Simulation summary

r2SCAN+rVV10 gives CaMgAsI [R-3m] an average electron effective mass of 0.46 m_0.

r2SCAN shifted to the HSE06 gap gives NaY2OsO6 [P2_1/c] a refractive index in the long-wavelength limit of 2.11, a high-frequency dielectric constant of 4.44, an optical constant n at 589 nm of 2.19, a static electronic birefringence of 0.056, a birefringence at 589 nm of 0.065 and a Vd of 13.

r2SCAN gives Na2AcInS4 [Imma] a calculated lowest direct bandgap of 1.56 eV and a calculated Eg^SOC of 1.47 eV.

r2SCAN gives Sc2Rh2Ga3 [C2/m] an absorption cross section per particle volume (C_abs/V) for a small sphere immersed in water, 400 to 700 nm of 16 μm²/μm³ and an absorption cross section per particle volume (C_abs/V) for a small sphere immersed in water, 700 to 1350 nm of 5.7 μm²/μm³.

HSE06 gives CsTm5Te8 [C2/m] (remark: 4f levels left out) a calculated energy band gap of 1.43 eV.

In experiments on BiB3O6 (C2), the bulk modulus is 38 GPa (high-pressure powder XRD). In experiments on BiB3O6 (C2), the density is 5.01 g/cm³. r2SCAN gives beta-bismuth triborate a shear elastic modulus of 51.0 GPa, a Young's modulus of 130 GPa, a Poisson ratio (ν) of 0.27, a mass density of 5.40 g cm⁻³, a K of 95.5 GPa and a universal anisotropy index A^U of 0.93.

r2SCAN gives La9InSn2 [P4/mmm] an avg. Bader vol. (La) of 29.3 Å³, an avg. Bader vol. (In) of 41.2 Å³ and an avg. Bader vol. (Sn) of 41.8 Å³.

r2SCAN gives WTeO6 [R-3] an energy above the ground-state hull of 22 meV atom⁻¹, an energy of cohesion of 5.01 eV per atom, a mass density of 6.95 g cm⁻³ and an E_form (SOC) of -1.584 eV per atom.

r2SCAN gives AcIrZn [P63/mmc] an avg. Bader vol. (Ac) of 24.7 Å³, an avg. Bader vol. (Ir) of 29.3 Å³ and an avg. Bader vol. (Zn) of 16.6 Å³.

r2SCAN+rVV10 predicts that La2Cl5 [P2_1/m] has a volume per atom of 27.7 Å³/atom.

r2SCAN gives TlSb(SO4)2 [P-3] an average electron effective mass of 1.90 m_0.

r2SCAN predicts that Ba2AgF6 [Cmce] has a magnetization M of 0.11 Bohr magnetons per atom.

r2SCAN+rVV10 predicts that BiN3S4Cl4 [P-1] has an elastic stiffness C45 of 0.0 GPa, an elastic stiffness C46 of -0.6 GPa and an elastic stiffness C56 of -1.3 GPa.

r2SCAN gives NiCuZn [Imm2] a Ni 3d partial density of states at the Fermi level per eV per Ni atom of 0.54, a Cu 3d partial density of states at the Fermi level per eV per Cu atom of 0.10 and a Zn 3d partial density of states at the Fermi level per eV per Zn atom of 0.012.

r2SCAN+rVV10 shifted to the HSE06 gap gives K2BiInS4 [P2/m] an index of refraction at 589 nm for light polarized perpendicular to the ab-plane of 2.54, a refractive index nb at 589 nm of 2.78 and an index of refraction along a at a wavelength of 589 nm of 2.81.

r2SCAN gives NiPtZn [Cm] a dNN(Ni–Zn) of 2.54 Å, a dNN(Pt–Zn) of 2.54 Å and a dNN(Ni–Pt) of 2.56 Å.